DFT results

InGa3N4 (Cm), +1.5% biaxial strain in the (100) plane
functional: PBEsol
V/N: 13 A^3/atom

Ru3Cu2NiAl6 (No. 65)
functional: r2SCAN
V/N: 13 A^3/atom

Nb3CN2 (No. 164), +1.2% biaxial strain in the (0001) plane
functional: PBEsol
V/N: 11 A^3/atom

wurtzite CdO (No. 186)
functional: LDA
V/N: 16 A^3/atom
experiment: CdO (Fm-3m): volume = 12.95 Å³/atom (diffraction)

TiPtIr2Si4 (Pm), +3% uniaxial strain along [001]
functional: PBEsol
V/N: 15 A^3/atom

GaAl2PAs2 (No. 156), -0.75% uniaxial strain along [0001]
functional: PBEsol+D3
V/N: 22 A^3/atom

AsAl2BN4 (No. 8)
functional: PET-OMAD-S (machine-learned potential)
V/N: 9 A^3/atom

FeSe (No. 194), spins alternating (0001) planes
functional: PBEsol
V/N: 14 A^3/atom
experiment: FeSe (P63/mmc): volume = 17.02 Å³/atom (diffraction)

Sn3ZnO4 (No. 25), +1% biaxial strain in the (001) plane
functional: PBE+D3(BJ)
V/N: 18 A^3/atom

CdZnO2 (No. 156)
functional: PET-MAD-S 1.6 (machine-learned potential)
V/N: 14 A^3/atom

Ta2PbSiGe4 (P-42m), -1% biaxial strain in the (001) plane
functional: PBE
V/N: 27 A^3/atom

SnGe (Imm2)
functional: vdW-DF-cx
V/N: 29 A^3/atom

Sn4Se5Te3 (No. 8)
functional: optB88-vdW
V/N: 32 A^3/atom

TiWO5 (No. 31), at 10 GPa
functional: PBEsol
V/N: 12 A^3/atom

GeSi2O6 (C222), +1% uniaxial strain along [100]
functional: PET-OMat-S+D3(BJ) (machine-learned potential)
V/N: 15 A^3/atom

Ga4AlP2As3 (No. 160), -1% biaxial strain in the (0001) plane
functional: LDA
V/N: 21 A^3/atom

Sr5Sb3O12 (No. 2)
functional: MACE-MPA-0 (machine-learned potential)
V/N: 15 A^3/atom

CoPtGeSi (P21)
functional: PBE
V/N: 14 A^3/atom

MgHgTe2 (No. 74)
functional: PBEsol
V/N: 27 A^3/atom

SnPtS2Se2 (No. 6), +4.5% biaxial strain in the (001) plane
functional: PBE+D3(BJ)
V/N: 22 A^3/atom

W3MoGeSi7 (No. 107)
functional: PBE
V/N: 14 A^3/atom

B2 ZnAu (No. 221)
functional: r2SCAN
V/N: 16 A^3/atom
experiment: volume = 16.23 Å³/atom (diffraction)

Mn3SnC (Pm-3m)
functional: PBE
V/N: 12 A^3/atom

Sn4Ge3 (C2/m)
functional: PBE
V/N: 26 A^3/atom